Simulation summary

When SnGe$_{7}$Se$_{5}$TeS$_{2}$ [Pm, no. 6] is calculated with rev-vdW-DF2, the mean distance from Te to its 3 nearest neighbours is 2.789 Å and the mean distance from S to its 3 nearest neighbours is 2.539 Å.

We ran PBEsol on ordered Mg$_{3}$As$_{1.5}$P$_{0.5}$ [R$\bar{3}$m, no. 166] and found that its lattice constant a is 8.592 Å, its lattice constant c is 10.73 Å, its density is 2.915 g/cm³, its mean distance to the nearest neighbour is 2.615 Å and its mean distance from P to its 6 nearest neighbours is 2.598 Å.

We ran PBE+D3(BJ) on a two-dimensional crystal of InGaSeTe [R3m, no. 160] (1L) (remark: doubtful) and found that its electron affinity is 4.17 eV.

When the (11-20) surface of Zn2STe [R3m] (4.0 Å film) is calculated with SevenNet-l3i5 (machine-learned potential), the surface energy is 0.14 J/m².

We ran r²SCAN+D3(BJ)-ATM on the SrHfO$_{3}$(100) surface [Pnma, no. 62] (8.7-Å-thick slab) and found that its ionization energy is 6.07 eV.

We ran PBEsol on Ti substituting for Sc (Ti$_{Sc}$) (site 1 of 2) in YSc$_{4}$N$_{5}$ [Immm, no. 71] (12.5% Ti doping) and found that its calculated gap between filled and empty levels is 0.000 eV.

When BiInSe3 (alloy, R-3m) is measured, the band gap is 0.85 eV (film, optical). We ran PBE0@PBE on BiInSe3 [P21/m] and found that its calculated band gap is 1.29 eV.

As measured, LiInTe2 (I-42d) has a = 6.418, c = 12.498 Å (chalcopyrite) and a density of 4.87 g/cm³ (tetragonal). We ran PBEsol on chalcopyrite LiInTe$_{2}$ and found that its lattice constant a is 6.426 Å, its lattice constant c is 12.56 Å, its density is 4.829 g/cm³, its mean distance to the nearest neighbour is 2.748 Å and its mean distance from In to its 4 nearest neighbours is 2.788 Å.